Compound & Symmetry & System & experiment & Theory & Remark & Result \\
\hline
trigonal BaSiTeO$_6$ & P312, #149 & - & - & r2SCAN+rVV10 & - & ρ 5.20 g cm⁻³; ΔE vs. competing phases 3 meV per atom; energy of cohesion 5.30 eV/atom \\
orthorhombic intermetallic Ti$_2$VIn & Cmcm, #63 & - & - & r2SCAN+rVV10 & - & ρ 6.23 g cm⁻³; ΔE vs. competing phases 24 meV per atom; energy of cohesion 4.53 eV/atom; DOS at the Fermi level 0.34 per eV per atom \\
rhombohedral magnesium tin arsenide (MgSn$_2$As$_2$) & R$\bar{3}$m, #166 & - & - & r2SCAN+rVV10 & - & total magnetic moment per atom 0.00 μB per atom \\
Zn18TaW17N36 & P-6m2 & (10-10) surface & - & DFT-r2SCAN & - & surface formation energy 2.41 J/m2 \\
YTe2 & C2/m & - & - & DFT-r2SCAN & - & calculated bandgap 1.14 eV \\
cubic intermetallic ScFeCo$_2$ & Fm$\bar{3}$m, #225 & - & - & DFT-r2SCAN & - & atomic volume 13.3 Å³/atom \\
hexagonal gold antimonide (AuSb) & P6$_3$/mmc, #194 & (10$\bar{1}$0)-oriented surface & - & r2SCAN+rVV10 & - & surface formation energy 0.63 J/m2 \\
monoclinic hafnium cobalt germanide (Hf$_2$CoGe$_2$) & C2/m, #12 & (20$\bar{1}$)-oriented surface & - & the study of adsorption in HSE06 (starting from r2SCAN's structures) & - & O adsorption energy (HSE06) -1.656 eV \\
tetragonal Cu$_2$InBSe$_4$ & I$\bar{4}$2m, #121 & - & - & DFT-r2SCAN & - & ρ 5.79 g cm⁻³; ΔE vs. competing phases 47 meV per atom; energy of cohesion 3.66 eV/atom \\
Nb3S5 & P1 & - & - & r2SCAN+rVV10 & - & ρ 5.02 g cm⁻³; ΔE vs. competing phases -21 meV per atom; energy of cohesion 5.80 eV/atom; DOS at the Fermi level 0.08 per eV per atom \\
cubic intermetallic Fe$_5$Al$_3$ & Im$\bar{3}$m, #229 & - & - & DFT-r2SCAN & - & enthalpy of formation -0.13 eV/atom \\
tetragonal intermetallic MnGa$_4$Al & I4/mcm, #140 & - & - & DFT-r2SCAN & - & compression modulus 71 GPa \\
Sc2HfS4 & Cmmm & - & - & r2SCAN+rVV10 & - & ρ 4.83 g cm⁻³; ΔE vs. competing phases 11 meV per atom; energy of cohesion 5.99 eV/atom; DOS at the Fermi level 0.40 per eV per atom \\
Ag2ZnSiS4 & Pc & (010) surface & - & r2SCAN+rVV10 & - & surface formation energy 0.41 J/m2 \\
monoclinic scandium nickel silicide (Sc$_3$Ni$_7$Si$_4$) & C2/m, #12 & (112)-oriented surface & - & DFT-r2SCAN & on (112), next to Ni, Sc and Si & adsorption energy ΔE$_{ads}$ of H$_2$ dissociated into neighboring fragments, calculated with r2SCAN -0.47 eV \\
orthorhombic strontium zirconium trioxide & Pnma, #62 & NM calculation & SrZrO3 (Pnma): volume 13.79 Å³/atom (diffraction) & r2SCAN+rVV10 & - & atomic volume 13.8 Å³/atom \\